Calculated properties

PBEsol predicts that HfZr2TiO8 (space group Cmm2) (-4.5% biaxial strain in the (001) plane, other dimensions held) has a hole effective mass (harmonic mean over directions) of 1.857 m0, an energy relative to the unstrained structure of 80.48 meV/atom and an average in-plane stress (tensile positive) of -25.89 GPa.
PBE gives Au7InO4 (space group C2/m) a formation energy from the elements of -0.02 eV/atom.
Experiment gives HfSe2 (1T, P-3m1) a smallest direct gap of 2.02 eV (reflectivity). HSE06@PBE predicts that hafnium diselenide (space group P6_3mc) has a computed minimum direct band gap of 2.330 eV.
PBEsol predicts that Pd6GeSi2 (space group P-6) has a formation energy from the elements of -0.66 eV/atom.
WC predicts that ordered TiSi0.5Ge0.5 (space group Pmmm) (remark: doubtful: it includes the strain energy of another functional's geometry) has a formation energy from the elements of -0.54 eV/atom.
PET-OMAD-S (machine-learned potential) predicts that LiMgAs (space group Pnma) (remark: without LO-TO splitting) has a top zone-centre optical mode of 387 cm⁻¹.
When NiAl (Pm-3m) is measured, the band gap is 0 eV (CsCl structure, metallic, no gap). PBE+rVV10L predicts that β-nickel monoaluminide has a computed band gap Eg of 0.00 eV.
PBE+D3(BJ) predicts that ordered InTe0.25Se0.25S0.5 (space group P3m1) (under biaxial strain of -3% in the (0001) plane) has a cell length a of 3.916 Å, a length of lattice vector c of 16.90 Å, a mass density of 5.400 g/cm^3, a mean nearest-neighbour (NN) spacing of 2.625 Å, a shortest S–neighbor distance in the first coordination shell of 2.546 Å and a longest S bond length in the first coordination shell of 2.548 Å.
PBEsol gives ordered In0.375Al0.625N (space group Cm) a mean distance d_avg of the 4 nearest atoms from the In site of 2.120 Å.
CHGNet 0.3.0 (machine-learned potential) predicts that an atomically thin sheet of ordered SnS0.5Se1.5 (remark: doubtful: the cells may differ in a second way, such as a distortion that only some of them made, so their differences needn't come from the stated change) has an average two-dimensional elastic modulus E2D of 14.20 N/m.
PBEsol gives LaBa2TaO6 (space group C2/m) a mass density of 7.173 g/cm^3, a mean nearest-neighbour (NN) spacing of 2.178 Å, a cell length a of 10.49 Å, a cell length b of 6.063 Å, a length of lattice vector c of 6.148 Å and a conventional-cell β of 125.1 deg.
PBEsol predicts that B2 AuMg (space group Pm-3m) has a bulk elastic modulus of 94 GPa.
PBE gives In4N3As (space group Amm2) (-1% biaxial strain in the (010) plane) a volume per atom of 18.9 Å^3/atom.
PBE gives ZnNiLa2Sb4 (space group P-4m2) (under biaxial strain of -1.6% in the (110) plane) a mean density of states in a window of roughly ±0.2 eV centred on EF of 0.353 states/eV per atom, an energy relative to the unstrained structure of 4.528 meV/atom and an average in-plane stress (tensile positive) of -1.887 GPa.
Measurements on unstrained ZnS (zinc blende, F-43m) find a band gap of 3.68 eV (direct, bulk). PBEsol0 predicts that zinc-blende ZnS (space group F-43m) (ε_biax = +2.4% in the (001) plane, all other strains zero) has a computed band gap Eg of 3.48 eV.
PBEsol predicts that ordered In0.2Ga0.2Al0.6P (space group Imm2) (under biaxial strain of -1.2% in the (010) plane) has a cell length a of 3.871 Å, a cell length b of 3.954 Å, a length of lattice vector c of 27.40 Å, a mass density of 3.329 g/cm^3, a mean nearest-neighbour (NN) spacing of 2.370 Å and a shortest In–neighbor distance in the first coordination shell of 2.497 Å.